Simulation summary

[hybrid DFT (HSE06)] NbWPtCu (Pmm2): atomic volume = 15.0 Å³ per atom
[DFT (LDA)] Ba2CuFeO3S (P4/nmm), (100) biaxial strain, ε∥ = -3.6%, ε⊥ = 0: magnetization M = 0.53 μ_B/atom
[DFT (r2SCAN)] NbPdSi (Pnma), +2% axial strain along [100] at fixed cross-section: average distance from each atom to its closest neighbor = 2.519 Å, smallest first-neighbour distance of silicon = 2.425 Å, longest center-to-vertex distance in the Si coordination polyhedron = 2.773 Å
[DFT (r2SCAN)] Sr3Al3Si2NbO14 (P321) (remark: doubtful): directional harmonic mean hole mass ⟨1/mh*⟩⁻¹ = 2.841 m₀
[PET-OMAD-S (machine-learned potential)] In2Ga2PSb3 (R3m): Voigt–Reuss–Hill shear modulus = 21.53 GPa, aggregate Young's modulus Y (VRH) = 56.18 GPa, C11 = 78.44 GPa, C12 = 32.09 GPa, C13 = 29.25 GPa, C33 = 93.94 GPa
[DFT (PBEsol)] Ba2AlSnP (P2_1/m): atomic volume = 33.7 Å³ per atom
[hybrid DFT (HSE06)] 2H beta-CuCNS, +2.25% shear deformation between [0001] and [11-20]: calculated direct band gap = 3.556 eV, directional harmonic mean hole mass ⟨1/mh*⟩⁻¹ = 0.758 m₀, strain energy = 0.266 meV atom⁻¹, stress in shear = 0.204 GPa [experiment: CuCNS (rhombohedral beta-CuCNS, R3m): smallest direct gap = 3.84 eV (film, UV-vis absorption)]
[DFT (PBEsol)] Ni3PdPt4Pb4 (I4mm), (100) biaxial strain, ε∥ = +3%, ε⊥ = 0: density of states N(E) averaged over approximately EF ± 0.4 eV = 0.889 states/eV per atom, strain energy = 23.36 meV atom⁻¹, ⟨σ∥⟩ (tension positive) = 6.466 GPa
[PET-OMat-S (machine-learned potential)] Ba2NiPdO6 (R3): Voigt–Reuss–Hill shear modulus = 27.03 GPa, aggregate Young's modulus Y (VRH) = 72.54 GPa, C11 = 128.4 GPa, C12 = 84.22 GPa, C13 = 48.26 GPa, C33 = 93.68 GPa
[PBEsol+DMFT] Mo2V2C3 (R3m), at 12 GPa: maximum dynamically screened moment of a d shell in the paramagnetic state = 0.183 μB, maximum equal-time d-shell moment = 1.748 μB, quasiparticle mass enhancement = 1.166
[DFT (LDA)] InSiTe3 (P-31m): median ħω of optical transitions = 2.853 eV
[DFT (r2SCAN)] ordered Zr0.25Ti0.75O2 (Pm): directional harmonic mean hole mass ⟨1/mh*⟩⁻¹ = 1.525 m₀
[SevenNet-l3i5 (machine-learned potential)] Cr5Al2C3 (R-3m): C44 = 73.61 GPa, ν_VRH = 0.344, vL (polycrystal) = 7.311 km s⁻¹, speed of sound (shear waves, polycrystal) = 3.561 km s⁻¹, Debye temperature ΘD from the average sound velocity = 541.1 K
[DFT (r2SCAN)] TaMnGe (P-62m) (remark: doubtful: it includes the strain energy of another functional's geometry): enthalpy of formation = -0.25 eV per atom
[DFT (r2SCAN)] SrTlO6Cl (P312): atomic volume = 13.8 Å³ per atom
[PET-OMat-S (machine-learned potential)] Ta3TiMn8W4 (Pm-3m): enthalpy of formation = -0.15 eV per atom
[hybrid DFT (HSE06)] Pb3SnCd2Te6 (P3m1) (remark: doubtful): calculated bandgap energy = 0.27 eV
[DFT (r2SCAN)] Ti3Ag3Au (Amm2): density of states N(E) averaged over approximately EF ± 0.4 eV = 0.521 states/eV per atom, spin polarisation in the vicinity of the Fermi level = 8.87 %, maximum local spin moment = 0.616 μB
[DFT (LDA)] Al2S2Se (I4_1md) (remark: doubtful: it includes the strain energy of another functional's geometry): enthalpy of formation = -1.08 eV per atom
[MACE-MPA-0 (machine-learned potential)] MgGaAlS3Se (Cm): bulk modulus = 40 GPa
[rVV10] C10H34N4Rb2O22P4 (P-1): atomic volume = 9.6 Å³ per atom
[DFT (r2SCAN)] Ba2Bi2S7 (Imma): enthalpy of formation = -0.87 eV per atom
[MACE-MPA-0 (machine-learned potential)] Fe4Pt3Ni (Pmmm): bulk modulus = 199 GPa
[DFT (PBEsol)] Gd3Cd7 (Cmmm): enthalpy of formation = -0.29 eV per atom
[hybrid DFT (HSE06)] ZnP2 (Pna21), at 10 GPa: atomic volume = 17.9 Å³ per atom [experiment: ZnP2 (P43212) at ambient pressure: volume = 19.82 Å³/atom (diffraction)]
[r²SCAN-L] C2H12F6N6Ti (C2/m), (001) biaxial strain, ε∥ = +2.4%, ε⊥ = 0: calculated bandgap energy = 3.27 eV
[hybrid DFT (HSE06)] lead disulfide (PbS2) (I4/mcm) (remark: doubtful: it includes the strain energy of another functional's geometry): enthalpy of formation = -0.31 eV per atom
[hybrid DFT (HSE06)] TaTi3V6W2 (R-3m), ordered R-3m structure with 12% unlike-atom pairs: density of states N(E) averaged over approximately EF ± 0.4 eV = 1.266 states/eV per atom
[hybrid DFT (HSE06)] P3Cl14Br (I4/m): unit-cell edge length a = 9.031 Å, c-axis length = 12.58 Å, crystal density = 2.166 g/cm3, average distance from each atom to its closest neighbor = 2.111 Å, smallest first-neighbour distance of phosphorus = 1.943 Å, longest center-to-vertex distance in the P coordination polyhedron = 2.141 Å
[hybrid DFT (HSE06)] Li2AgAsI6 (R-3), at 6 GPa: calculated direct band gap = 2.689 eV, directional harmonic mean hole mass ⟨1/mh*⟩⁻¹ = 0.470 m₀
[DFT (r2SCAN)] V2Pt3 (Immm), +3% (100) biaxial strain: density of states N(E) averaged over approximately EF ± 0.2 eV = 0.802 states/eV per atom, strain energy = 41.16 meV atom⁻¹, ⟨σ∥⟩ (tension positive) = 14.59 GPa
[OFR2] C49 TiSi2 (Cmcm): density of states N(E) averaged over approximately EF ± 0.2 eV = 0.259 states/eV per atom